First-principles data

| Formula | Space group | experiment | Theory | V/N [Å3/atom] |
|---|---|---|---|---|
| Ga2AlP2Sb | I-4m2, No. 119 | - | DFT (PBE) | 23.6 |
| YTlGe | Cmcm, No. 63 | - | PET-OMat-S (machine-learned potential) | 24.5 |
| rocksalt strontium monotelluride | Fm-3m, No. 225 | - | DFT (PBEsol) | 36.1 |
| CaZn2As2 | P-3m1, No. 164 | volume 21.03 Å³/atom (diffraction) | revPBE+D3(BJ) | 20.2 |
| InAlSeTe | Pm, No. 6 | - | PBE+D3(BJ) | 29.5 |
| K2ClI | P4/mmm | - | PET-OMAD-S (machine-learned potential) | 37.4 |
| AlInGaAs3 | Cc | - | GFN1-xTB (tight binding) | 23.5 |
| Sn2Si5Ge | P3m1 | - | DFT (PBE) | 24.5 |
| Ag2Cr3Se6Te | P-62m, No. 189 | - | MACE-MPA-0 (machine-learned potential) | 20.5 |
| cubic double perovskite barium yttrium tantalate | - | - | PET-OMat-S (machine-learned potential) | 15.5 |
| TiMoSi2 | Pmn2_1, No. 31 | - | DFT (PBEsol) | 14.2 |
| Na2MnTa3O8 | R3m, No. 160 | - | PET-OMat-S (machine-learned potential) | 13.0 |
| baddeleyite-type TaNO | - | volume 10.76 Å³/atom (diffraction) | DFT (PBEsol) | 10.6 |
| Mn3Ir | P6_3/mmc, No. 194 | - | SevenNet-l3i5 (machine-learned potential) | 11.8 |
| Fe2Co2PdPtNi2 | R3m, No. 160 | - | DFT (PBE) | 12.6 |
| Al3Ga2AsSb4 | Cm | - | DFT (PBEsol) | 27.7 |
| IrCuAl4 | I422, No. 97 | - | DFT (PBEsol) | 15.0 |
| CdI2-type hafnium(IV) selenide | - | - | PBE+D3(BJ) | 24.2 |
| InGaSb2 | P3m1 | - | DFT (PBEsol) | 31.6 |
| ZnSiSb2 | R3m, No. 160 | - | DFT (PBE) | 28.6 |
| Ir2PtPd2Ni3Si4 | Pm | - | SevenNet-0 (machine-learned potential) | 13.3 |
| tetragonal lanthanum oxide chloride | - | volume 19.47 Å³/atom (293 K, diffraction) | r²SCAN+D4 | 19.5 |
| Si4Ge3C | P-43m, No. 215 | - | r2SCAN meta-GGA | 18.0 |
| K2AlInTe4 | I-42m, No. 121 | - | PET-OMAD-S (machine-learned potential) | 32.2 |